Computed values

Q: What does PBE give for PbSrTi2O6 (P4mm, tetragonal) (under uniaxial strain of -1.5% in the [110] direction)?
A: The volume is 12.7 Å³ per atom.

Task: estimate the PBE result for FeAg7As4 (C2/c, monoclinic).
Answer: volume 20.1 Å³ per atom

Q: What does rev-vdW-DF2 give for PbGe2SnTe5 (P3m1, trigonal) (pressure: 2 GPa)?
A: The volume is 28.7 Å³ per atom.

Q: What does PBE give for In2PAs (P-4m2, tetragonal) (ε_biax = -1.5% in the (001) plane)?
A: The volume is 27.6 Å³ per atom.

Q: What does PET-OMat-S (machine-learned potential) give for Sn4S5Se3 (Cm) (-1.5% biaxial strain in the (001) plane)?
A: The volume is 25.0 Å³ per atom.

Q: What does PBEsol give for W5Mo2N7 (P-6m2, hexagonal)?
A: The volume is 10.1 Å³ per atom.

Q: What does LDA give for HfTi7Si8 (Pmmm, orthorhombic)?
A: The volume is 14.2 Å³ per atom.

Q: What does MACE-MPA-0 (machine-learned potential) give for NbV2MoS6 (R3, rhombohedral)?
A: The volume is 16.9 Å³ per atom.

Task: estimate the Tersoff (force field) result for hexagonal-diamond Ge (P63/mmc) (+1% uniaxial strain along [11-20]).
Answer: volume 22.8 Å³ per atom
Experiment gives unstrained Ge (Fd-3m) a volume of 22.63 Å³/atom (298 K, diffraction).

Task: estimate the PBEsol result for orthorhombic PbCl2.
Answer: volume 25.5 Å³ per atom
Experimentally, it has a volume of 25.91 Å³/atom (diffraction).

Task: estimate the PET-OMAD-S (machine-learned potential) result for LaAgO2 (R-3m, rhombohedral) (under uniaxial strain of +2% in the [0001] direction).
Answer: volume 19.1 Å³ per atom

Q: What does GFN1-xTB (tight binding) give for β-V2N (under uniaxial strain of +1% in the [11-20] direction)?
A: The volume is 10.4 Å³ per atom.

Q: What does rev-vdW-DF2 give for In4C2Ge (R3m, rhombohedral)?
A: The volume is 20.8 Å³ per atom.

Task: estimate the SevenNet-0 (machine-learned potential) result for TaNbCN (Pmm2).
Answer: volume 11.4 Å³ per atom

Task: estimate the r2SCAN result for Hf2TiNiSi4 (Pm, monoclinic).
Answer: volume 15.8 Å³ per atom

Q: What does PBEsol give for SnGe (C2/m, monoclinic) (ε_biax = +1.5% in the (010) plane)?
A: The volume is 23.1 Å³ per atom.